Calculated properties

hybrid DFT (HSE06) gives HgAl2S4 (I-4) a theoretical VBM–CBM gap of 3.13 eV.
When Ag3RbTe2 (C2/m) is measured, the volume is 28.47 Å³/atom (diffraction). r2SCAN+rVV10 gives Ag₃RbTe₂ (No. 12) a mean atomic volume of 28.1 Å3/atom.
DFT (r2SCAN) predicts that the (02-21) surface of α-B (R-3m) has a surface energy of 2.34 J m⁻².
hybrid DFT (HSE06) gives Bi2InNbO7 (Imma) a formation energy from the elements of -1.73 eV atom⁻¹.
DFT (r2SCAN) predicts that In₃O₂Ti₉ (No. 12) has a site magnetic moment (max.) of 0.71 Bohr magnetons, a magnetization of 0.00 T and a Fermi-level spin polarization magnitude of 0.00 %.
DFT (LDA) predicts that CuDyIn₅ (No. 123) has a formation energy from the elements of -0.27 eV atom⁻¹.
DD-r2SCANH with spin-orbit coupling gives Ba4ZrO6 (R-3c) an Eg^dir − Eg (DD-r2SCANH) of 0.00 eV.
DFT (r2SCAN) gives the (001) facet of Au₄Pd₄Sc (No. 139) a surface energy of 1.43 J m⁻².
rev-vdW-DF2 gives CuSr (No. 194) a formation energy from the elements of -0.13 eV atom⁻¹.
DFT (r2SCAN) predicts that HfTi15N16 (Im-3m) has a bulk modulus B of 291 GPa.
RPBE gives the (110) facet of Ir₄Sc₃Zn (No. 123) an energy of oxygen adsorption with the revised Perdew–Burke–Ernzerhof (RPBE) functional of -1.30 eV.
DFT (r2SCAN) predicts that Ag₂Ga₂S₃Se (No. 5) has a crystallographic density Dx of 4.94 g/cc, a formation energy ΔEcp relative to the most competing phases of 3 meV atom⁻¹ and a cohesive energy of 3.45 eV atom⁻¹.
DFT (r2SCAN) gives the (130) facet of B₃Mo₃Ni (No. 63) (without spin polarization) a surface energy of 3.04 J m⁻².
DFT (r2SCAN) gives the (112) facet of GaLa₂O₆Sc (No. 14) a VBM depth below vacuum of 6.20 eV.
DFT (r2SCAN) gives Fe₁₁Si₅ (No. 221) a ΔE for the lowest-energy site swap of two unlike atoms of -0.74 eV.
DFT (r2SCAN) predicts that a neutral O vacancy in InGaO2 (R-3m) has a change in net spin moment caused by a single vacancy of 0.00 Bohr magnetons.
As measured, Gd2O2S (P-3m1) has an optical gap of 4.6 eV (roughly, at an unstated temperature). hybrid DFT (HSE06) gives Gadox (Gd₂O₂S) a theoretical Eg (direct) of 4.31 eV and a theoretical fundamental gap including spin–orbit effects of 4.03 eV.
DFT (r2SCAN) predicts that BiInTe (No. 62) has a crystallographic density Dx of 6.91 g/cc, a formation energy ΔEcp relative to the most competing phases of -8 meV atom⁻¹ and a cohesive energy of 2.64 eV atom⁻¹.
DFT (r2SCAN) predicts that Cu₁₀Hg₃S₂₀Sn₅Zn₂ (No. 5) has a formation energy from the elements of -0.46 eV atom⁻¹.
a hydrogen-like model (on r2SCAN's band mass) gives Alᵢ in Ag₄CdGe₂S₇ (No. 9) (remark: a hydrogen-like estimate) a donor ionization energy of 0.03 eV.
the study of doping limits (r2SCAN, against HSE06's band edges) gives Cu₂In₂S₅Zn (No. 20) a p-type doping limit above the VBM of 0.22 eV, an n-type pinning energy below the CBM of 0.12 eV and a larger of the n-type and p-type doping limits of 0.22 eV.
r2SCAN+rVV10 gives the (213) facet of chalcopyrite GeMgSb₂ (remark: may be polar) a surface energy of 0.70 J m⁻².
DFT (r2SCAN) predicts that HfN₄Y₄ (No. 87) has a magnetic moment of 0.00 μB/atom.
r2SCAN+rVV10 gives Ag₃STe (No. 147) a crystallographic density Dx of 7.70 g/cc, a formation energy ΔEcp relative to the most competing phases of 32 meV atom⁻¹, a cohesive energy of 3.08 eV atom⁻¹ and a density of states at the Fermi level of 0.04 per eV per atom.
DFT (r2SCAN) predicts that the (11-21) surface of Pd2Si (P-62m) (remark: on the first side of (11−21), O next to Si, H to Pd) has a dissociation barrier of adsorbed H₂O (r2SCAN) of 0.59 eV, a DFT-r2SCAN reaction barrier for H₂O dissociation starting from the free molecule and clean surface of 0.20 eV, a H₂O dissociated-state energy with the fragments next to each other (r2SCAN meta-GGA) of -1.07 eV and a TS energy for H₂O bond scission calculated with the r2SCAN meta-GGA of 0.201 eV.
Measurements on O2Si (amorphous) find an ionisation energy of 9.4 eV. DFT (r2SCAN) gives the (100) facet of O₂Si (No. 72) a VBM depth below vacuum of 6.84 eV.
DFT (r2SCAN) predicts that BiIn7V8O28 (C2) (remark: the magnetic order is undecided) has a magnetic moment of 0.18 μB/atom.
DFT (r2SCAN) predicts that ScSe2 (C2/m) has a mean atomic volume of 23.1 Å3/atom.
DFT (r2SCAN) predicts that CaLi₄P₂ (No. 166) has a mean atomic volume of 16.6 Å3/atom.
r2SCAN+rVV10 predicts that Ga₃Sb₃Sc₁₀ (No. 189) has an area fraction of {0001} facets in the Wulff shape of 8.7 %.
DFT (PBEsol) gives the (023) surface of Ta3AlC (Cmcm) a surface energy of 2.95 J m⁻².
hybrid DFT (HSE06) predicts that InS₃Sm (No. 62) (remark: 4f levels left out) has a theoretical Eg (direct) of 1.90 eV and a theoretical fundamental gap including spin–orbit effects of 1.66 eV.